Calculations on AlGaScN3 [I4mm] with DFT (PBE) yield a hole effective mass (harmonic mean over directions) of 0.327 m0. Calculations on LaRbSi2O6 [P4/mmm] with DFT (PBEsol) yield a calculated minimum direct band gap of 2.835 eV. Calculations on GaIn3Sb2As2 [P-4m2] with PET-OMAD-S (machine-learned potential) yield a ΔHf of -0.13 eV/atom. Calculations on Pb2CoMnY2 [P-4m2] with DFT (PBE) yield a magnetic moment of 0.74 μB per atom. Calculations on WSeTe [P-6m2] with HSE06@PBE yield a calculated energy gap of 1.13 eV. With DFT-LDA, we obtain for CuNi2Co [P4mm] (-2% biaxial strain parallel to (001)) a density of states N(E) averaged over approximately EF ± 0.2 eV of 1.161 states/eV per atom, a Fermi velocity averaged over the Fermi surface of 2.507 10⁵ m/s, a DOS spin polarization near EF of -61.32 % and a largest on-site spin moment of 1.622 μ_B. With TPSS, we obtain for Zn5Ni5CaSr [Cmm2] (+1.5% axial strain in the [100] direction) a V/N of 15.3 Å^3/atom. Calculations on InAlO3 [R3m] (-2% biaxial strain in the (11-20) plane) with DFT (PBEsol) yield a lattice constant c of 17.60 angstrom, a ρ of 5.883 g cm⁻³, an average nearest-neighbor distance ⟨dNN⟩ of 1.914 angstrom, a minimum distance from Al to its nearest neighbors of 1.855 angstrom and a strain perpendicular to the (11-20) plane of 2.080 %. Calculations on ZnBa2S3 [Pnma] (-1.5% biaxial strain parallel to (001), zero out-of-plane strain) with DFT (PBE) yield a me* of 0.55 m0. Calculations on Ga4Al3N7 [R3m] with DFT (PBEsol) yield a hole effective mass (harmonic mean over directions) of 0.700 m0. Calculations on Mo4SeTe7 [P3m1] (+1% uniaxial strain along [1-100]) with rev-vdW-DF2 yield a hole effective mass (harmonic mean over directions) of 1.364 m0, an E_strain of 0.857 meV per atom and a σ (uniaxial, tension positive) of 1.152 GPa. With DFT (PBEsol), we obtain for InGa2AlSb4 [Cm] (at 3 GPa) a unit-cell parameter a of 14.34 angstrom, a lattice parameter b of 4.322 angstrom, a lattice constant c of 7.470 angstrom, a ρ of 5.596 g cm⁻³, an average nearest-neighbor distance ⟨dNN⟩ of 2.620 angstrom and a minimum distance from In to its nearest neighbors of 2.729 angstrom. With DFT-LDA, we obtain for Zr2PbBaO6 [P4/mmm] (+1% biaxial strain parallel to (001), zero out-of-plane strain) (remark: doubtful) a me* of 0.50 m0. Calculations on W5Ta [P2/m] with r²SCAN+rVV10 (remark: doubtful: it includes the strain energy of another functional's geometry) yield a ΔHf of -0.05 eV/atom. Calculations on ZrVCSn [Pmm2] with DFT (PBE) yield a density of states N(E) averaged over approximately EF ± 0.2 eV of 0.784 states/eV per atom and a Fermi velocity averaged over the Fermi surface of 2.630 10⁵ m/s. With PBEsol+U, we obtain for a sheet of Sn3CuO4 a density of states N(E) averaged over approximately EF ± 0.2 eV of 0.159 states/eV per atom. Calculations on AlBN2 [Pmmn] with rev-vdW-DF2 yield a me* of 0.59 m0. Calculations on NbBiSr2O6 [I4/m] with MACE-MPA-0 (machine-learned potential) yield a lowest zone-center optical phonon frequency (negative if imaginary) of -113.0 cm-1. With DFT (PBEsol), we obtain for ordered In0.5Ga0.5N [Pmc2_1] (+1.5% axial strain in the [010] direction) a longest center-to-vertex distance in the N coordination polyhedron of 2.172 angstrom and an avg. transverse strain εT of -0.434 %. With PBE+D3(BJ), we obtain for Pt2Ta2SSe7 [Pm] (+2.25% biaxial strain parallel to (001), zero out-of-plane strain) a density of states N(E) averaged over approximately EF ± 0.4 eV of 0.371 states/eV per atom, an E_strain of 11.00 meV per atom and a mean in-plane normal stress in the tension-positive convention of 3.684 GPa. With DFT-LDA, we obtain for Ge2N2O [Cmc2_1] a V/N of 13.6 Å^3/atom. In experiments on it, the volume is 13.68 Å³/atom (diffraction). With PBE+U, we obtain for V2Ag5O6 [P-31m] a V/N of 13.2 Å^3/atom. Calculations on molybdenum trioxide-II (under uniaxial strain of +1% in the [010] direction, other dimensions fixed) with rev-vdW-DF2 yield an E_strain of 0.831 meV per atom and a σ (uniaxial, tension positive) of 2.576 GPa. With PW91, we obtain for SnZnCdO4 [Pmc2_1] (at a pressure of 4 GPa) (remark: doubtful) a hole effective mass (harmonic mean over directions) of 2.574 m0.